In experiments on Ti2N (P42/mnm), the volume is 12.37 Å³/atom (diffraction). Calculations on ε-dititanium nitride [P4$_{2}$/mnm] with rVV10 yield a volume of 12.6 Å3/atom. With DFT (r2SCAN), we obtain for Au$_{5}$Cu$_{3}$ intermetallic [I4mm] (at a pressure of 2 GPa) a volume of 15.2 Å3/atom.